Simulation summary

Ta3Os (Pm-3n, #223), -0.75% uniaxial strain along [110] by r2SCAN → volume 17.0 Å3/atom
alpha-Zn3P2 by PET-OMat-S+D3(BJ) (machine-learned potential) → volume 18.0 Å3/atom [observed: volume 18.59 Å³/atom (diffraction)]
C40 VSi2 (P6_222, #180), -0.5% biaxial strain in the (11-20) plane by r2SCAN → volume 12.4 Å3/atom [observed: unstrained VSi2 (P6422): volume 12.82 Å³/atom (diffraction)]
Sr2Ag2Bi2Se3S3 (Pm, #6) by PBEsol → volume 25.2 Å3/atom
Cs2PbCl2At2 (I4/mmm, #139) by SCAN → volume 44.7 Å3/atom
Mn2Fe4CoNi5 (Pmm2), -1% uniaxial strain along [010] by PET-OMat-S (machine-learned potential) → volume 11.1 Å3/atom
Sc6SeTe8 (P3m1, #156) by rev-vdW-DF2 → volume 28.9 Å3/atom
W4Se5Te3 (P3m1, #156), +2% biaxial strain in the (0001) plane by rev-vdW-DF2 → volume 23.1 Å3/atom
W2IrPt (Pmmm) by PBEsol → volume 14.9 Å3/atom
Au2CuIn (Fm-3m, #225) by PBEsol → volume 16.6 Å3/atom
CdZnGeSe4 (I-4, #82), -4.5% biaxial strain in the (001) plane by PBEsol → volume 23.7 Å3/atom
PdSe (P6_3/mmc, #194) by r2SCAN → volume 18.4 Å3/atom [observed: PdSe (P42/mbc): volume 19.50 Å³/atom (153 K, diffraction)]
Ti3Pd5 (P4/mmm, #123), at 5 GPa by PBEsol → volume 14.7 Å3/atom
GaAl4NAs4 (Imm2, #44) by r2SCAN → volume 20.0 Å3/atom
Re2AlGaSi2 (P2_1/m, #11) by PET-OMAD-S (machine-learned potential) → volume 13.5 Å3/atom
V2WSiGe5 (P1, #1), -3.6% uniaxial strain along [010] by PBEsol → volume 13.9 Å3/atom